{"formula": "Ni5AgPtFe", "sg": "P4/mmm", "xc": "PBEsol+DMFT", "theoretical band gap [eV]": 0.00}
{"formula": "ZrHf2S6", "sg": "Cm", "case": "[100] axis strained uniaxially by -1%", "xc": "r2SCAN0", "theoretical band gap [eV]": 2.75}
{"formula": "ordered In0.4Ga0.2Al0.4As", "sg": "I-4m2", "case": "using the In2GaAl2P5 cell parameters", "xc": "evGW@r2SCAN", "theoretical band gap [eV]": 1.69}
{"formula": "D0a Ni3Nb", "xc": "MS-PBEl", "theoretical band gap [eV]": 0.00}
{"formula": "C3Ge2Si", "sg": "Imm2", "xc": "HSE06", "theoretical band gap [eV]": 1.16}
{"formula": "Mo2Ag2Cu", "sg": "I4mm", "case": "+0.8% uniaxial strain along [001]", "xc": "r²SCAN", "theoretical band gap [eV]": 0.00}
{"formula": "ordered Cs0.5Li2.5Bi", "sg": "P3m1", "xc": "HSE03", "theoretical band gap [eV]": 0.19}
{"formula": "CdPb3Te2S2", "sg": "Pmmm", "xc": "r²SCAN", "theoretical band gap [eV]": 0.31}
{"formula": "Mo4W3Nb2", "sg": "P-3m1", "case": "biaxially strained by -0.5% in the (0001) plane", "xc": "r2SCAN+SOC", "theoretical band gap [eV]": 0.00}
{"formula": "SnCs2BrCl3I2", "sg": "Fmm2", "xc": "PBEsol", "theoretical band gap [eV]": 0.94}
{"formula": "Hf2Sb", "sg": "Fmmm", "xc": "optB88-vdW", "theoretical band gap [eV]": 0.00}
{"formula": "K4SeS3", "sg": "P3m1", "xc": "DD-RSH-CAM", "theoretical band gap [eV]": 3.91}
{"formula": "ordered Hg0.2Zn0.8S0.8Se0.2", "sg": "Imm2", "xc": "PBEsol", "theoretical band gap [eV]": 1.04}
{"formula": "Y10PN", "sg": "P2/m", "case": "biaxially strained by +3% in the (001) plane", "xc": "HISS", "theoretical band gap [eV]": 0.00}
{"formula": "ordered Cd0.25Zn0.75Se", "sg": "R3m", "xc": "r2SCAN+rVV10", "theoretical band gap [eV]": 1.29, "measured": "Cd0.25Zn0.75Se (alloy, F-43m): band gap = 2.46 eV (film, 15 K, photoluminescence)"}
{"formula": "IrRuSrAs2", "sg": "I-4m2", "xc": "HSE06", "theoretical band gap [eV]": 0.00}
{"formula": "Cd3Zn2S4Te", "sg": "R3m", "xc": "vdW-DF-cx", "theoretical band gap [eV]": 0.44}
{"formula": "ordered PbSe0.5S0.25Te0.25", "sg": "Cm", "case": "uniaxial [001] strain of +2%, laterally clamped", "xc": "HSE06", "theoretical band gap [eV]": 1.07}
{"formula": "LiNi5", "sg": "P4/mmm", "xc": "HSEsol", "theoretical band gap [eV]": 0.00}
{"formula": "AuRbCsP", "sg": "P21/m", "xc": "DSH", "theoretical band gap [eV]": 1.88}
{"formula": "Mg3CdTe4", "sg": "P-43m", "case": "-0.5% uniaxial strain along [111]", "xc": "HSE06", "theoretical band gap [eV]": 2.68, "measured": "Mg3CdTe4 (alloy, F-43m): band gap = 2.8 eV (film)"}
{"formula": "LiFeCl4", "sg": "I-4", "xc": "HISS", "remark": "doubtful: it relaxed to a cell whose proportions differ from the given one's by over 8%", "theoretical band gap [eV]": 4.54}
{"formula": "TiMoSi2", "sg": "Pmm2", "xc": "r²SCAN", "theoretical band gap [eV]": 0.00}
{"formula": "ordered Sn0.5Ge0.5S0.5Te0.5", "sg": "R3m", "case": "biaxially strained by +0.8% in the (0001) plane", "xc": "evGW0@r2SCAN", "remark": "doubtful: the gap is so narrow that the bands may be crossed or inverted", "theoretical band gap [eV]": 0.08}
{"formula": "LaKO2", "sg": "P63/mmc", "xc": "HSE06", "theoretical band gap [eV]": 5.21}
{"formula": "Sc3PtO", "sg": "Pm-3m", "xc": "HISS", "theoretical band gap [eV]": 0.00}
{"formula": "W2HfTa3", "sg": "P4/mmm", "xc": "r²SCAN", "theoretical band gap [eV]": 0.00}
{"formula": "RhIr2V", "sg": "P4/mmm", "case": "biaxially strained by +2% in the (110) plane", "xc": "PBEsol+DMFT", "theoretical band gap [eV]": 0.00}
{"formula": "Cu5NiSn2", "sg": "I4/mmm", "xc": "vdW-DF2", "theoretical band gap [eV]": 0.00}
{"formula": "ZnBr2", "sg": "P42/nmc", "xc": "PBEsol+D3(BJ)", "theoretical band gap [eV]": 3.13}
{"formula": "Ti2ScHfP2", "sg": "P4mm", "xc": "r2SCAN+SOC", "theoretical band gap [eV]": 0.00}
{"formula": "Mg2SrAs2", "sg": "I4/mmm", "xc": "PBEsol+D3", "theoretical band gap [eV]": 0.43}